Simulation summary

In the lab, SnS2 (P-3m1) shows a = 3.65, c = 5.9 Å (1T layered).
Task: estimate the GGA-PBE result for berndtite (SnS₂) (P3̄m1).
Answer: length of lattice vector c 6.987 Å

In experiments on SnO (P4/nmm), a = 3.79, c = 4.83 Å (romarchite).
Q: What does HSE give for α-SnO (P4/nmm)?
A: The length of lattice vector c is 5.069 Å.